DFT results

AlRhW<sub>2</sub> (I4/mmm) was studied in vdW-DF-cx, where its volume equals 14.7 Å³ per atom. Within rVV10, TaNb2Se6H3 (Cm) is found to have a volume of 17.4 Å³ per atom. TaSi (Pnma) ([001] axis strained uniaxially by +1%) was studied in vdW-DF2, where its volume equals 16.3 Å³ per atom. Within rVV10, 3R graphite (carbon) ([11-20] axis strained uniaxially by -2%) is found to have a volume of 8.8 Å³ per atom. In experiments on unstrained C (R-3m), the volume is 8.74 Å³/atom (diffraction).